Simulation summary

Task: estimate the GGA-PBEsol result for Ge2Sn4Se5Te (space group P3m1) (+4.5% shear strain between [1-100] and [11-20]).
Answer: computed band gap 0.0 eV

Task: estimate the HSE result for ordered RbMg0.5Hg0.5F3 (space group Fm-3m, cubic).
Answer: computed band gap 4.9 eV

Q: What does PBEsol+DMFT give for FeO2Cl (space group C2/m, monoclinic)?
A: The computed band gap is 3.0 eV.

Task: estimate the HSE03 result for ordered GeSe0.25Te0.75 (space group Pmc21, orthorhombic).
Answer: computed band gap 0.6 eV

Task: estimate the r²SCAN result for Co2Ge3Si (space group Aem2).
Answer: computed band gap 0.0 eV

Task: estimate the HISS result for C4H12F2CuN20 (space group P4nc, tetragonal).
Answer: computed band gap 5.0 eV

Q: What does HSE06@PBE give for GeClI (space group Pnma) (on the lattice of SnClI)?
A: The computed band gap is 2.9 eV.

Q: What does TM give for Sc4RuNi2Zn (space group R-3m, rhombohedral)?
A: The computed band gap is 0.0 eV.

Task: estimate the HSE result for enargite-type copper selenophosphate.
Answer: computed band gap 1.3 eV
As measured, Cu3PSe4 (Pmn21) has a band gap of 1.35 eV (optical band gap).

Task: estimate the r²SCAN result for WPd6Ga (space group P4/mmm, tetragonal) (+2% biaxial strain in the (100) plane).
Answer: computed band gap 0.0 eV

Q: What does r2SCANh give for C10H22MgN4O16P4 (space group P-1, triclinic)?
A: The computed band gap is 5.5 eV.

Task: estimate the r²SCAN result for Ga2SnTe (space group I-42d, tetragonal) (-1.5% uniaxial strain along [100]).
Answer: computed band gap 0.3 eV

Q: What does GGA-PBEsol give for Co9AuSn2 (space group P-3m1, trigonal)?
A: The computed band gap is 0.0 eV.

Q: What does BLYP+D3 give for C12H8O4S4 (space group C2221, orthorhombic) (+1.2% biaxial strain in the (001) plane)?
A: The computed band gap is 1.5 eV.

Q: What does GGA-PBEsol give for CuHf (space group Pm-3m, cubic)?
A: The computed band gap is 0.0 eV.

Task: estimate the HSE result for FrK2Cu3Sb2 (space group R-3m, rhombohedral).
Answer: computed band gap 1.7 eV

Task: estimate the HSE03 result for ordered In0.75Al0.25P0.75Sb0.25 (space group Pm, monoclinic).
Answer: computed band gap 0.4 eV

Q: What does HSE12 give for CuCdGaS3 (space group Cm)?
A: The computed band gap is 1.8 eV.

Q: What does GW (G0W0@HSE06) give for chlorine (Cl) (space group Cmce, orthorhombic) (+2.25% uniaxial strain along [100]) (remark: doubtful: the step to a band edge, which was taken from another method's bands, may not hold here)?
A: The computed band gap is 6.9 eV.

Task: estimate the HSE result for V2RuIrRh8 (space group C2/m, monoclinic).
Answer: computed band gap 0.0 eV

Q: What does M08-SO give for Ga2Al3BAs6 (space group Cm)?
A: The computed band gap is 3.3 eV.

Task: estimate the r²SCAN result for PdCuSn4 (space group P4/mmm, tetragonal) (+1.5% uniaxial strain along [001]).
Answer: computed band gap 0.0 eV

Q: What does GGA-PBEsol give for BaScAgSe3 (space group P21/m, monoclinic) (+0.8% biaxial strain in the (001) plane)?
A: The computed band gap is 0.5 eV.

Task: estimate the HSE result for CaIn2SiO6 (space group Cc, monoclinic).
Answer: computed band gap 3.7 eV

Task: estimate the rVV10 result for C4H8N10S8 (space group P-1, triclinic).
Answer: computed band gap 0.9 eV

Q: What does HSE give for MnFe8Pd2Ni (space group Pmm2, orthorhombic) (+2.4% uniaxial strain along [001])?
A: The computed band gap is 0.0 eV.

Task: estimate the HSE06+D3 result for cinnabar (HgS) (space group P3221) (at 2 GPa) (remark: doubtful: two programs disagree under rev-vdW-DF2).
Answer: computed band gap 2.1 eV
Experiment gives HgS (hexagonal, P3121) at ambient pressure a band gap of 2.0 eV (300 K).

Task: estimate the GGA-PBEsol result for LaMnSbO6 (space group P312) (+2% biaxial strain in the (0001) plane, other dimensions held).
Answer: computed band gap 1.5 eV

Task: estimate the HSE result for Au4Ag2Sn3 (space group C2/m, monoclinic).
Answer: computed band gap 0.0 eV

Q: What does LDA give for ordered Hf0.5Zr0.5N (space group R-3m, rhombohedral)?
A: The computed band gap is 0.0 eV.

Task: estimate the GGA-PBEsol result for Mg3Cu4Sn (space group I4/mmm).
Answer: computed band gap 0.0 eV

Q: What does r²SCAN give for MoCo3Si4 (space group R3) (+3% biaxial strain in the (10-10) plane)?
A: The computed band gap is 0.0 eV.